DFT results

compound; symmetry; case; theory; result; observed
cubic BaZrO3; Pm-3m; -; r2SCAN; bulk modulus 163 GPa; -
CoBr2; No. 164; on the r2SCAN+U+rVV10 structure; LC-ωPBE; theoretical least direct gap 8.65 eV; CoBr2 (P-3m1): band gap 3.0 eV (film, 1 layer, scanning tunnelling spectroscopy)
baryte (BaSO4); -; -; PET-OMAD, Reuss's bound at 300 K, on a structure that the potential relaxed and DFT didn't; bulk modulus 47 GPa; bulk modulus 55 GPa (barite, 298 K, adiabatic, Voigt-Reuss-Hill average)
wolframite-type MgWO4; -; -; r²SCAN+rVV10; highest phonon at Γ with LO-TO splitting 929 cm⁻¹; -